{"formula": "tetragonal LaCo2Ga2B", "sg": "P4/mmm", "case": "[100]–[001] shear strain: +2.25%", "xc": "r2SCAN", "lowest q = 0 optical phonon frequency ν_opt (minus sign if imaginary) [cm-1]": 110.6}
{"formula": "cubic W3Mn", "sg": "Fm-3m", "xc": "PBEsol", "lowest q = 0 optical phonon frequency ν_opt (minus sign if imaginary) [cm-1]": 159.7}
{"formula": "cubic BaLa3Pd", "sg": "Pm-3m", "xc": "PBEsol", "heat of formation [eV/atom]": -0.09}
{"formula": "cubic Nb", "sg": "Fd-3m", "xc": "EAM (force field)", "volume per atom [Å3/atom]": 19.3, "expt.": "Nb (Im-3m): volume = 18.07 Å³/atom (diffraction)"}
{"formula": "trigonal SnSc4Te7", "sg": "P-3m1", "xc": "rVV10", "heat of formation [eV/atom]": -0.99}
{"formula": "1T-PtS2", "sg": "P-3m1", "case": "+3.38% shear strain between [1-100] and [0001]", "xc": "LDA", "remark": "doubtful: it relaxed to a cell whose proportions differ from the given one's by over 8%", "computed band gap [eV]": 0.00, "expt.": "unstrained PtS2 (P-3m1): band gap = 0.95 eV"}
{"formula": "Y3Sc2InN6", "sg": "C2/m", "xc": "PET-MAD-S 1.6 (machine-learned potential)", "heat of formation [eV/atom]": -1.69}
{"formula": "monoclinic CsSnCl2Br", "sg": "Cm", "xc": "HSE06", "bulk elastic modulus [GPa]": 6}
{"formula": "CoNiSi2", "sg": "Pmn21", "xc": "r2SCAN", "density of states N(E) averaged over approximately EF ± 0.2 eV [states/eV per atom]": 0.299}
{"formula": "trigonal Mo3Rh2Pt", "sg": "P3m1", "xc": "HSE06", "density of states N(E) averaged over approximately EF ± 0.2 eV [states/eV per atom]": 0.821}
{"formula": "monoclinic SiSSe", "sg": "Cc", "case": "at the lattice parameters of GeSSe", "xc": "HSE06", "computed band gap [eV]": 3.79}
{"formula": "TaRuP", "sg": "F-43m", "xc": "PET-OMat-S (machine-learned potential)", "remark": "without LO-TO splitting", "highest phonon wavenumber at q = 0 (without LO–TO splitting) [cm-1]": 256}
{"formula": "LiCuGa2Se3S", "sg": "P1", "xc": "PBEsol", "electron band mass [m0]": 0.14}
{"formula": "hexagonal ScTa5", "sg": "P-62m", "xc": "vdW-DF-cx", "density of states N(E) averaged over approximately EF ± 0.2 eV [states/eV per atom]": 1.233}
{"formula": "tetragonal Ga4PAs3", "sg": "P-4m2", "xc": "MN12-SX", "computed smallest valence-to-conduction band gap at the same k-point [eV]": 1.564, "expt.": "Ga4PAs3 (alloy, F-43m): band gap = 1.72 eV (film, photoluminescence)"}
{"formula": "tetragonal LaRu2Ge2", "sg": "I4/mmm", "xc": "r2SCAN", "volume per atom [Å3/atom]": 18.8}
{"formula": "tetragonal HfAlS", "sg": "P4/nmm", "case": "at the lattice parameters of HfGaS", "xc": "r2SCAN", "ρ0λ along c [10⁻¹⁶ Ω m²]": 84.89}
{"formula": "rhombohedral MgZrN2", "sg": "R-3m", "case": "(0001) in-plane biaxial strain of -2%", "xc": "r2SCAN", "lowest q = 0 optical phonon frequency ν_opt (minus sign if imaginary) [cm-1]": 172.5, "isotropic average of the lattice thermal conductivity tensor at 300 K [W/mK]": 22.95, "lattice thermal conductivity κ⊥ (normal to c) at 300 K [W/mK]": 26.68, "κph ∥ c at 300 K [W/mK]": 15.48, "average κL at 300 K (isotopically pure) [W/mK]": 24.07}
{"formula": "hexagonal Mo2RhC", "sg": "P6_3/mmc", "xc": "MACE-MPA-0 (machine-learned potential)", "elastic tensor component C44 [GPa]": 109.6, "Poisson's ratio (Hill)": 0.320, "speed of sound (longitudinal, polycrystalline) [km/s]": 5.644, "shear sound speed (polycrystalline) [km/s]": 2.902, "θD from elastic constants [K]": 413.7}
{"formula": "trigonal MgPbZnSe3", "sg": "P3m1", "xc": "BLYP", "remark": "doubtful", "hole effective mass (harmonic mean over directions) [m0]": 1.158}
{"formula": "tetragonal Ga2Te5", "sg": "I4/m", "xc": "HSE06", "computed smallest valence-to-conduction band gap at the same k-point [eV]": 1.707, "expt.": "Ga2Te5 (I4/m): smallest direct gap = 1.36 eV (film, optical absorption corrected for scattering)"}
{"formula": "cubic WN2", "sg": "Fd-3m", "case": "(001) in-plane biaxial strain of +1.2%", "xc": "r2SCAN", "theoretical density [g/cc]": 4.511, "average nearest-neighbor distance [angstrom]": 1.850, "distance from tungsten to the closest atom in its first coordination shell [angstrom]": 1.850, "distance from W to its farthest first-shell neighbor [angstrom]": 1.850, "strain perpendicular to the (001) plane [%]": -1.766, "expt.": "unstrained WN2 (phase not stated): density = 7.7 g/cm³ (298 K)"}
{"formula": "rhombohedral YScAl2O6", "sg": "R-3", "xc": "r2SCAN", "lowest q = 0 optical phonon frequency ν_opt (minus sign if imaginary) [cm-1]": 101.3, "average electronic part of the relative permittivity": 3.501, "orientationally averaged refractive index in the long-wavelength limit": 1.871, "extraordinary minus ordinary refractive index": 0.015}
{"formula": "tetragonal Zr4Ta4SiGe3", "sg": "I4mm", "xc": "r2SCAN", "heat of formation [eV/atom]": -0.72}